{"compound": "orthorhombic BaO₃", "space_group": "Aea2", "system": "at 2.5 GPa", "method": "optB88-vdW", "V/N [A^3/atom]": 16.1}
{"compound": "orthorhombic gallium monosulfide (GaS)", "space_group": "Fmm2", "method": "r2SCAN+rVV10", "V/N [A^3/atom]": 21.8, "measured": "GaS (P63/mmc): volume 21.57 Å³/atom (diffraction)"}